Simulation summary

compound	symmetry	case	functional	result	measured
BN (boron nitride)	Fmm2	2D form, 3-layer stack	PBE0@PBE	calculated lowest direct band-gap energy E<sub>dir</sub> 6.291 eV	BN (hexagonal (layered), P63/mmc): smallest direct gap 6.42 eV (film, 300 K, photocurrent excitation spectroscopy)
NaLiC<sub>2</sub>	Imm2	(100) facet, thickness t = 8.1 Å	r²SCAN+D3(BJ)	CBM depth below vacuum 0.85 eV	-
Nb2O5	Pmmn	-	PBEsol	calculated lowest direct band-gap energy E<sub>dir</sub> 2.835 eV	Nb2O5 (orthorhombic, Pbam): band gap 3.5 eV
Ga<sub>5</sub>AlN<sub>3</sub>P<sub>3</sub>	P3m1	-	PBEsol	a-axis lattice constant 3.495 Å; c lattice constant 17.34 Å	-